Crystal & Symmetry & Case & Method & Result & measured \\
\hline
Ga2PbBr6 & R3, No. 146 & biaxially strained by -3% in the (0001) plane & HSE06+D3 & theoretical minimum direct band gap 3.586 eV; E(ε) − E(0) 4.949 meV per atom; mean in-plane normal stress in the tension-positive convention -0.724 GPa & - \\
NiAl (nickel monoaluminide) & C2/m, No. 12 & - & PBEsol & density of states within about 0.2 eV of the Fermi energy 0.379 states/eV per atom; mean Fermi speed 4.916 10⁵ m/s; isotropic shear modulus μ (Hill approximation) 77.77 GPa; Young's modulus (Voigt–Reuss–Hill average) 201.5 GPa; energy per atom referenced to the CsCl-type structure 85.87 meV per atom; ν (Hill average) 0.296 & NiAl (Pm-3m): shear modulus 71.5 GPa (polycrystal, 295 K); NiAl (Pm-3m): Young's modulus 190 GPa, Poisson's ratio 0.318 (ultrasonic pulse-echo) \\
BaTaO3 & Pm-3m, No. 221 & - & HSE06 & E_form -2.93 eV atom⁻¹ & - \\
LaCo2GeSi & I4mm, No. 107 & - & r2SCAN & E_form -0.59 eV atom⁻¹ & - \\
Y6InSnC2 & Fm-3m, No. 225 & - & LDA & lowest zone-center optical phonon frequency (negative if imaginary) 59.03 cm^-1 & - \\
Mg3HgO4 & P4/nmm, No. 129 & - & PBEsol & density of states within about 0.4 eV of the Fermi energy 0.043 states/eV per atom; isotropic shear modulus μ (Hill approximation) 60.26 GPa; Young's modulus (Voigt–Reuss–Hill average) 158.5 GPa; stiffness matrix element C11 268.5 GPa; stiffness matrix element C12 94.89 GPa; stiffness matrix element C13 101.4 GPa & - \\
hexagonal niobium diboride & - & - & MS2 & E_form -0.72 eV atom⁻¹ & formation enthalpy -180 kJ/mol (give or take 0.016, one of five measurements, from −0.60 to −0.85 eV, at 298 K) \\
WC-type molybdenum mononitride & P-6m2, No. 187 & - & PET-OMat-S (machine-learned potential) & lowest zone-center optical phonon frequency (negative if imaginary) 372.6 cm^-1 & - \\
BaSrB2O5 & P1 & - & PBEsol & theoretical minimum direct band gap 4.331 eV & - \\
TaNbNi & Ima2 & - & PBEsol & intrinsic resistivity at 300 K 58.3 μΩ-cm & - \\
ZrAuAl & P63/mmc & +1.5% uniaxial strain along [11-20] & PET-OMAD-S (machine-learned potential) & E(ε) − E(0) 1.938 meV per atom; uniaxial stress σ (positive in tension) 2.304 GPa & - \\
KNaMg2As2 & P4mm, No. 99 & - & MACE-MPA-0 (machine-learned potential) & stiffness matrix element C44 10.20 GPa; ν (Hill average) 0.266; polycrystalline longitudinal elastic wave velocity v_l 4.283 km s⁻¹; aggregate shear-wave velocity V_S 2.417 km s⁻¹; Debye temperature from elastic constants 271.9 K & - \\
La2Ni & I4/mcm, No. 140 & - & r2SCAN & density of states within about 0.2 eV of the Fermi energy 1.039 states/eV per atom; polarization-averaged intraband plasma energy 3.385 eV; in-plane Drude plasma frequency 3.074 eV; Drude plasma energy ħω_p along the c axis 3.933 eV; orientation-averaged ρλ product 16.65 10⁻¹⁶ Ω m²; ab-plane ρ × λ 19.08 10⁻¹⁶ Ω m² & - \\
GaAlN2 & P4/mmm, No. 123 & biaxially strained by -1% in the (100) plane & PBEsol & mean atomic volume 8.7 Å3/atom & - \\
Ge2Si & Imm2, No. 44 & - & HSE06 & theoretical VBM–CBM gap 1.05 eV & - \\
ScAgAl & P-6m2, No. 187 & - & vdW-DF3-opt1 & mean atomic volume 18.3 Å3/atom & - \\